Calculated properties

Formula, Space group, System, Functional, Atomic volume [Å³/atom], measured
ordered Ge0.4Si0.6, "C2/m, no. 12", ε_biax = -1.2% in the (001) plane, Tersoff (force field), 20.7, -
Ag1 In1 Te2, "I-42d, no. 122", -, LDA, 32.5, volume 33.02 Å³/atom (diffraction)
Ge1 Pd6 Si2, "P-62c, no. 190", -, SevenNet-0 (machine-learned potential), 14.9, -
stage-1 RbC8, -, uniaxial strain ε = -2.25% along [010], PBE, 13.5, -